DFT results

PET-OMAD-S (machine-learned potential) run on ZnPbSTe (R3m) finished: bulk modulus K = 56 GPa
r²SCAN run on ScPtSb (F-43m), cell parameters taken from ScNiSb finished: bulk modulus K = 219 GPa
Stillinger-Weber (force field) run on Hg3SSeTe (P3m1) finished: bulk modulus K = 51 GPa
MACE-MPA-0 (machine-learned potential) run on Mn2Ni5 (Immm) finished: bulk modulus K = 150 GPa
MACE-MPA-0 (machine-learned potential) run on YGaAl2N4 (Pm) finished: bulk modulus K = 150 GPa
LDA run on rocksalt BaS finished: bulk modulus K = 52 GPa [measured: bulk modulus 55.1 GPa (high-pressure X-ray diffraction)]
PET-OMat-S (machine-learned potential) run on Al3BN4 (P-43m) finished: bulk modulus K = 219 GPa
PET-MAD-S 1.6 (machine-learned potential) run on Cd10SSe8Te (Cm) finished: bulk modulus K = 47 GPa
GFN1-xTB (tight binding) run on Al5PAs4 (R3m) finished: bulk modulus K = 68 GPa
PBE+D3(BJ) run on ZrSe2 (P-3m1) finished: bulk modulus K = 36 GPa
PBEsol+U run on Ba2TiZrO6 (P4/mmm) finished: bulk modulus K = 168 GPa
PET-OMat-S (machine-learned potential) run on IrNi2AgAl4 (P4/mmm) finished: bulk modulus K = 153 GPa
PET-MAD-S 1.6 (machine-learned potential) run on TaSi7C8 (R3m) finished: bulk modulus K = 205 GPa
PET-OMat-S (machine-learned potential) run on Cu3Au-type HfRh3 finished: bulk modulus K = 218 GPa
PET-OMat-S (machine-learned potential) run on D03-ordered Fe3Al finished: bulk modulus K = 130 GPa [measured: bulk modulus 144 GPa (single crystal, single-crystal elastic constants)]
r²SCAN run on NaCl-type CdS finished: bulk modulus K = 83 GPa [measured: CdS (P63mc): bulk modulus 62 GPa]